Calculated properties

| crystal | space group | system | functional | remark | result | expt. |
|---|---|---|---|---|---|---|
| BaLa2O5Zn | I4/mcm | - | HSE06+D3 | - | heat of formation -3.01 eV/atom | - |
| MnP-type NiSi | Pnma | - | rVV10 | - | c33 222 GPa; c44 98.6 GPa; c66 118 GPa | - |
| cooperite (PtS) | - | - | r2SCANh | - | calculated minimum direct band gap 1.56 eV | band gap = 0.64 eV (tetragonal, B17, polycrystal, thermal gap, p-type) |
| ClNa | - | - | rev-vdW-DF2 | - | transverse optical phonon frequency at the Γ point 171 cm^-1 | zone-centre TO phonon = 163 cm⁻¹ (infrared absorption maximum) |
| InP | - | - | B3LYP | of the electrons alone, at long wavelengths | index of refraction (n) 3.14; n_max − n_min 0.000 | refractive index = 3.45 (zincblende, 298 K) |
| vacancy-ordered double perovskite Br6Cs2Sn | Fm-3m | on the r2SCAN+rVV10 structure | G₀W₀@HSE06 | - | calculated bandgap energy 3.80 eV | - |
| fluorite CaF2 | - | - | r²SCAN | - | K_0 90 GPa | bulk modulus = 86.3 GPa (fluorite, 298 K, adiabatic, from single-crystal constants) |
| C15 Ir2Nd | - | - | r2SCAN+D4 | - | cell parameter a 7.626 Å | a = 7.605 Å (C15 Cu2Mg type) |
| rocksalt CaTe | - | - | r2SCAN+rVV10 | - | heat of formation -1.93 eV/atom | formation enthalpy = -272.1 kJ/mol |
| monoclinic CrS | - | - | HSEsol | - | calculated minimum direct band gap 1.84 eV | - |
| Fe3P | I-4 | - | optB88-vdW | - | Fe spin moment 2.18 μB | ordered moment = 2.12 μB (for Fe, neutron diffraction) |
| scheelite-type F4GdLi | - | - | HSE | - | K_0 81 GPa | bulk modulus = 76 GPa (Birch-Murnaghan fit) |
| tetragonal BMn2 | - | - | r2SCAN+D3 | - | magnetic moment 0.02 Bohr magnetons per atom | - |
| rocksalt LaTe | Fm-3m | - | r2SCAN+D3 | - | c33 155 GPa; c44 9.3 GPa; c66 9.3 GPa | - |
| F4MgSr | P21 | - | B3LYP | - | mean atomic volume 13.7 Å³ per atom | volume = 13.31 Å³/atom (298 K, diffraction) |
| monoclinic As2Zn | - | on the r2SCAN structure | DD-r2SCANH with spin-orbit coupling | - | calculated bandgap energy 0.88 eV | band gap = 0.92 eV |
| inverse spinel In2MgS4 | Imma | - | SCAN | - | heat of formation -1.03 eV/atom | - |
| orthorhombic BH4Li | - | - | DFT-LDA | - | heat of formation -0.41 eV/atom | formation enthalpy = -190 kJ/mol, or -0.329 eV per atom (at 298 K, by solution calorimetry) |
| InLi | Fd-3m | - | GGA-PBE | - | longitudinal velocity of sound 3.03 km s⁻¹; S-wave velocity V_S 1.36 km s⁻¹; θ_Debye 140 K | - |
| α-NbO2 | - | - | revPBE | - | heat of formation -2.37 eV/atom | formation enthalpy = -796.2 kJ/mol (298 K) |
| AlBO4Pb | Pnma | - | SCAN | - | cell parameter a 6.962 Å; lattice constant b 5.739 Å; length of lattice vector c 8.033 Å | a = 6.921, b = 5.713, c = 8.021 Å (diffraction, on the paper's own axes) |
| antifluorite GeMg2 | - | - | revTPSS | - | heat of formation -0.30 eV/atom | formation enthalpy = -120 kJ/mol (most negative of the published measurements) |
| demicheleite-(I) (BiIS) | - | - | GGA-PBEsol | - | mean atomic volume 29.9 Å³ per atom | volume = 29.62 Å³/atom (diffraction) |
| MnPS3 | C2/m | - | DFT-LDA | - | Mn spin moment 0.00 μB | ordered moment = 4.43 μB (monoclinic layered, antiferromagnetic, for Mn, neutron powder diffraction) |